{"compound": "1T-PtSe2", "space_group": "P-3m1", "method": "rev-vdW-DF2", "mean atomic volume [Å3/atom]": 20.6, "lab value": "volume 20.18 Å³/atom (diffraction)"}
{"compound": "Au2KSb", "space_group": "P4/nmm", "method": "r2SCAN+rVV10", "mean atomic volume [Å3/atom]": 28.1}
{"compound": "Al2Br11LiSi", "space_group": "P1", "method": "r²SCAN", "mean atomic volume [Å3/atom]": 37.5}
{"compound": "nickel monophosphide", "space_group": "P6_3/mmc", "method": "GGA-PBE", "mean atomic volume [Å3/atom]": 12.6, "lab value": "NiP (Pbca): volume 12.72 Å³/atom (diffraction)"}
{"compound": "KLiMn2O5", "space_group": "P1", "method": "GGA-PBEsol", "mean atomic volume [Å3/atom]": 11.5}
{"compound": "GaInPd2", "space_group": "P6_3/mmc", "method": "GGA-PBEsol", "mean atomic volume [Å3/atom]": 16.8}
{"compound": "CuFeLa2O6", "space_group": "R-3", "method": "r2SCAN+U", "mean atomic volume [Å3/atom]": 12.0}
{"compound": "CaO4Y2", "space_group": "Cmc2_1", "method": "r²SCAN", "mean atomic volume [Å3/atom]": 13.8}
{"compound": "NaLi2AgTa4O12", "space_group": "Immm", "method": "r²SCAN", "mean atomic volume [Å3/atom]": 11.4}
{"compound": "O4PbZn2", "space_group": "Fd-3m", "method": "r²SCAN", "mean atomic volume [Å3/atom]": 12.2}
{"compound": "F6Mn2Ni", "space_group": "C2/m", "method": "r2SCAN+U", "mean atomic volume [Å3/atom]": 11.6}
{"compound": "AsNi8", "space_group": "I4/mmm", "method": "GGA-PBE", "mean atomic volume [Å3/atom]": 11.2}
{"compound": "Dy3Pt8Sb4", "space_group": "P-43m", "method": "GGA-PBE", "mean atomic volume [Å3/atom]": 20.0}
{"compound": "Mn2N2Sr", "space_group": "P-3m1", "method": "r²SCAN", "mean atomic volume [Å3/atom]": 13.8}
{"compound": "La2Cd3Sn3", "space_group": "R-3m", "method": "GGA-PBEsol", "mean atomic volume [Å3/atom]": 25.6}
{"compound": "SiTiZr", "space_group": "I4/mmm", "method": "r²SCAN", "mean atomic volume [Å3/atom]": 17.7}
{"compound": "F4K3S2Sb", "space_group": "C2", "method": "r²SCAN", "mean atomic volume [Å3/atom]": 21.4}
{"compound": "AlHfNi", "space_group": "P-62m", "system": "treated as non-magnetic", "method": "GGA-PBE", "mean atomic volume [Å3/atom]": 15.8}
{"compound": "F6FePt", "space_group": "P-1", "method": "r²SCAN", "mean atomic volume [Å3/atom]": 12.8}
{"compound": "(H3O)Cs3(SO4)2·H2O", "space_group": "Cm", "method": "r²SCAN", "mean atomic volume [Å3/atom]": 17.1}
{"compound": "Al3Th7", "space_group": "P6_3mc", "system": "treated as non-magnetic", "method": "r²SCAN", "mean atomic volume [Å3/atom]": 29.8}
{"compound": "CoGe2O6Rb", "space_group": "P-31m", "method": "r2SCAN+rVV10", "mean atomic volume [Å3/atom]": 14.0}
{"compound": "sodium iron double tungstate", "space_group": "P2/c", "method": "r2SCAN+U", "mean atomic volume [Å3/atom]": 11.8}
{"compound": "Ir2Ti", "space_group": "Pnma", "method": "GGA-PBE", "mean atomic volume [Å3/atom]": 14.8}
{"compound": "BaCo2N2", "space_group": "I4/mcm", "method": "GGA-PBE", "mean atomic volume [Å3/atom]": 16.8}
{"compound": "TaBS", "space_group": "R3m", "method": "r2SCAN+rVV10", "mean atomic volume [Å3/atom]": 13.9}
{"compound": "MoNb4Pt2Ta", "space_group": "P-4m2", "method": "r2SCAN+rVV10", "mean atomic volume [Å3/atom]": 16.8}
{"compound": "Nb3O6Ti", "space_group": "R-3", "method": "GGA-PBE", "mean atomic volume [Å3/atom]": 13.3}
{"compound": "Re2OsC", "space_group": "P-3m1", "method": "r²SCAN", "mean atomic volume [Å3/atom]": 12.2}
{"compound": "Cu6NaRbS4", "space_group": "P-3m1", "method": "r²SCAN", "mean atomic volume [Å3/atom]": 22.9}
{"compound": "Yb(NO2)2Cl", "space_group": "Pc", "method": "r²SCAN", "mean atomic volume [Å3/atom]": 17.9}
{"compound": "Mn3O8Ti3", "space_group": "C2/m", "method": "r2SCAN+U", "mean atomic volume [Å3/atom]": 11.6}